Computed values

Within MGGAC, C7H7NO2S4 in P21/c (pressure: 3 GPa) (remark: doubtful) is found to have an electron effective mass of 2.95 m_0. Within DFT-PBEsol, MnPt3Ni4 in P4/mmm (+1% biaxial strain in the (001) plane) (remark: not the ground state) is found to have a net magnetization of 0.80 μ_B/atom. Sr3Sb2P in P-62m (shear strain of +3.6% between the [1-100] and [11-20] directions) was studied in DFT (r2SCAN), where its total energy per atom referenced to zero strain equals 2.719 meV/atom and its stress in shear equals 0.701 GPa. TiAg2Al5 in I4/mmm was studied in BEEF-vdW, where its ΔH_f equals -0.19 eV/atom. Within DFT-PBEsol, InGa3Al2N6 in R3 (-2% biaxial strain in the (11-20) plane) is found to have a hole effective mass m_h* harmonically averaged over directions of 0.562 m_0, a total energy per atom referenced to zero strain of 10.78 meV/atom and a direction-averaged in-plane stress σ_ip (positive for tension) of -7.384 GPa. Ge5Si4C3 in Pm was studied in DFT (r2SCAN), where its atomic volume equals 16.3 A^3/atom. BeHg3Te3S in R3m was studied in hybrid DFT (HSE06), where its electron effective mass equals 0.09 m_0. Hg3Sn2Se5 in I4/mmm was studied in DFT (r2SCAN), where its density ρ equals 8.229 g/cm3, its ⟨d_NN⟩ equals 2.898 Å, its unit cell dimension a equals 4.130 Å, its unit-cell edge length c equals 29.20 Å and its mean bond length between the Hg site and its 6 nearest neighbours equals 2.921 Å. Within r2SCAN+rVV10, W6TeS3 in Amm2 is found to have a density of states within about 0.2 eV of the Fermi energy of 0.690 states/eV per atom. AlB2-type TiB2 in P6/mmm was studied in PET-OMat-S (machine-learned potential), where its polycrystalline shear modulus in the Voigt-Reuss-Hill approximation equals 247.1 GPa, its aggregate Young's modulus Y (VRH) equals 556.4 GPa, its second-order elastic constant C11 equals 631.6 GPa, its second-order elastic constant C12 equals 76.53 GPa, its second-order elastic constant C13 equals 98.97 GPa and its second-order elastic constant C33 equals 442.1 GPa. When it is measured, the shear modulus is 238 GPa (typical polycrystalline ceramic, density 4.48 g/cm3), the Young's modulus is 560 GPa (ceramic, >95% dense), the C11 is 654.4 GPa (single crystal, 300 K), the C12 is 56.5 GPa (single crystal, 300 K, rectangular parallelepiped resonance), the C13 is 99 GPa (hexagonal) and the C33 is 462 GPa (hexagonal). Within MACE-MPA-0+D3(BJ) (machine-learned potential), BiSb3P4S4 in P1 is found to have a ΔH_f of -0.08 eV/atom. Within PET-OMat-S (machine-learned potential), TaW2Rh in Fm-3m is found to have a ΔH_f of 0.18 eV/atom. Fe2MnPd in Fm-3m (pressure: 10 GPa) was studied in DFT (LDA) (remark: doubtful), where its atomic volume equals 11.2 A^3/atom. Within OFR2, BiSbSTe2 in Imm2 is found to have a computed bandgap energy of 0.00 eV. Within mBEEF, WNiP in P-62m is found to have a density of states within about 0.2 eV of the Fermi energy of 0.682 states/eV per atom. Within hybrid DFT (HSE06), GeSi7C2 in R3m (-1.5% biaxial strain in the (11-20) plane) is found to have a computed bandgap energy of 0.00 eV. Ag2Zn5Al in I4/mmm (relaxed from I4mm) was studied in WC (remark: doubtful: it includes the strain energy of another functional's geometry), where its ΔH_f equals -0.04 eV/atom. Cd4S2SeTe in P3m1 (ε_[0001] = -2%, uniaxial) was studied in DFT-PBEsol (remark: without LO-TO splitting), where its maximum zone-center phonon frequency (no LO-TO splitting) equals 288 cm⁻¹. Within PET-MAD-S 1.6 (machine-learned potential), HgCu5 in P-62m is found to have a ΔH_f of 0.11 eV/atom. BaPbF6 in R-3 was studied in DSH, where its computed minimum direct energy gap equals 8.243 eV. Within DFT-PBEsol, KNCO in R3m (remark: without LO-TO splitting) is found to have a maximum zone-center phonon frequency (no LO-TO splitting) of 2232 cm⁻¹. Within MS1, Pd2AgCu2In in P-6m2 (pressure: 8 GPa) is found to have a computed bandgap energy of 0.00 eV. Al4NP2Sb in Pmm2 (fixed Ga4NP2Sb cell) was studied in DFT (r2SCAN), where its density of states within about 0.2 eV of the Fermi energy equals 0.079 states/eV per atom. Within DFT-PBEsol, CoNiCu4Al4 in Cm (-0.5% uniaxial strain along [001]) is found to have a density of states within about 0.2 eV of the Fermi energy of 0.543 states/eV per atom, a total energy per atom referenced to zero strain of 0.162 meV/atom and a longitudinal stress in uniaxial tension (+) or compression (−) of -0.640 GPa. Hf2Zr2RuRh3 in Cm was studied in hybrid DFT (HSE06), where its density of states within about 0.4 eV of the Fermi energy equals 0.325 states/eV per atom. Within DFT (r2SCAN), CsLaZnF6 in P312 is found to have a computed bandgap energy of 5.80 eV. murdochite-type Mg6MnO8 (ε_[001] = +0.5%, uniaxial) was studied in hybrid DFT (HSE06), where its net magnetization equals 0.20 μ_B/atom. HgCd3Se4 in R3m was studied in hybrid DFT (HSE06), where its computed minimum direct energy gap equals 0.890 eV. Within MACE-MPA-0 (machine-learned potential), Hf2Fe2In in P4/mbm (remark: without LO-TO splitting) is found to have a maximum zone-center phonon frequency (no LO-TO splitting) of 225 cm⁻¹. Within DFT (r2SCAN), BaAu2 in Cmmm is found to have a density of states within about 0.4 eV of the Fermi energy of 0.358 states/eV per atom, a polycrystalline shear modulus in the Voigt-Reuss-Hill approximation of 18.69 GPa, an aggregate Young's modulus Y (VRH) of 50.01 GPa, a Poisson's ratio (Hill) of 0.338, a longitudinal wave speed c_L in a polycrystal of 2.714 km s⁻¹ and a polycrystalline transverse sound velocity of 1.343 km s⁻¹. Within DFT-PBEsol, Nb2Mn2FeAl in Cmcm is found to have a density of states within about 0.4 eV of the Fermi energy of 0.988 states/eV per atom, a spin polarization near the Fermi level of 33.88 % and a maximum spin magnetic moment on a single atom of 1.525 μB. NaRuO3 in R-3c was studied in AM05 (remark: not the ground state), where its density of states within about 0.4 eV of the Fermi energy equals 0.736 states/eV per atom and its spin polarization near the Fermi level equals 4.99 %.